crystal	space group	case	measured	method	remark	atomic volume [Å³/atom]
Ru4Pd4Ni	I4/mmm	+3% uniaxial strain along [001]	-	DFT (PBEsol)	-	13.8
N$_3$Zr$_4$	#12	-	-	PET-MAD-S 1.6 (machine-learned potential)	-	14.0
BiNbO4	Cmc21	-	BiNbO4 (P-1): volume = 13.55 Å³/atom (diffraction)	DFT (PBEsol)	-	13.7
AlCo$_5$	#189	biaxially strained by +2% in the (0001) plane	-	DFT-LDA	-	10.7
Mo$_3$TaW	#8	biaxially strained by -3.6% in the (001) plane	-	MACE-MPA-0 (machine-learned potential)	-	15.8
RuMo3	P21/m	at 12 GPa	-	r2SCAN meta-GGA	-	14.7
CaUO4	R-3m	-	-	PET-OMat-S (machine-learned potential)	-	13.0
TiAu4	Pnma	+1.5% biaxial strain in the (001) plane	-	DFT (PBEsol)	-	16.8
LaZn3Al	I4mm	+0.8% uniaxial strain along [110]	-	PET-OMat-S (machine-learned potential)	-	20.2
MnCoPd2Ni2	P2/m	-1.5% uniaxial strain along [010]	-	DFT (PBEsol)	-	12.2
Na$_2$Se$_2$Sr	#164	biaxially strained by -1% in the (11-20) plane	-	HSE06 hybrid DFT	-	27.4
high quartz (O$_2$Si)	-	-2.4% uniaxial deformation along [0001]	unstrained O2Si (P6222): volume = 13.23 Å³/atom (diffraction)	MACE-MPA-0 (machine-learned potential)	-	13.9
Hf$_3$Ir$_2$Nb$_3$Ru$_4$	#123	-	-	SevenNet-l3i5 (machine-learned potential)	-	16.8
Al$_2$CuIr$_4$Mn	#123	-	-	DFT (PBEsol)	-	13.2
Al$_3$As$_2$In$_3$Sb$_4$	#156	-	-	DFT (PBEsol)	-	29.6
CuO$_8$V$_3$	#12	biaxially strained by -1% in the (010) plane	-	SevenNet-l3i5 (machine-learned potential)	-	12.7
Fe$_4$GaNi$_2$Sn	#115	-	-	SevenNet-l3i5 (machine-learned potential)	doubtful: it relaxed to a cell whose proportions differ from the given one's by over 8%	12.6
N$_2$O$_5$Zr$_4$	#108	-	-	HISS	-	11.8
NaUO3	Pm-3m	-	NaUO3 (Pnma): volume = 14.14 Å³/atom (diffraction)	r2SCAN meta-GGA	-	15.6
rhombohedral FeLaO$_3$	-	+2% uniaxial deformation along [11-20]	unstrained FeLaO3 (Pnma): volume = 12.14 Å³/atom (275 K, diffraction)	DFT (PBEsol)	doubtful	11.2
CuP$_3$PbSi	#8	-	-	r2SCAN meta-GGA	-	20.8
TaTe$_4$W	#35	-	-	rev-vdW-DF2	-	26.4
Ba$_2$OsP$_2$	#139	at p = 1 GPa	-	PET-OMat-S (machine-learned potential)	-	31.0
ZrNb2Pt	Ama2	at 3 GPa	-	DFT (PBEsol)	-	17.4
Ta5Mo	Cmmm	at 8 GPa	-	DFT (PBEsol)	-	16.6
Cu$_2$F$_6$RbTl	#97	at p = 4 GPa	-	DFT (PBEsol)	-	12.9
ScNi2	Fd-3m	-1% uniaxial strain along [001]	unstrained ScNi2 (Fd-3m): volume = 13.72 Å³/atom (diffraction)	r²SCAN+rVV10	-	13.2
GaAlIn₂S₄	C2, monoclinic	at 2 GPa	-	PET-OMat-S (machine-learned potential)	-	23.3
AlAuSr$_2$	#38	-	-	r2SCAN meta-GGA	-	31.8
PdSi$_2$Zr$_2$	#71	-	-	CHGNet 0.3.0 (machine-learned potential)	-	17.1
AlAs$_2$In$_3$Sb$_2$	#115	-	-	r2SCAN meta-GGA	-	30.0
Au$_4$Li$_2$Y	#139	-	-	PET-OMAD-S (machine-learned potential)	-	17.7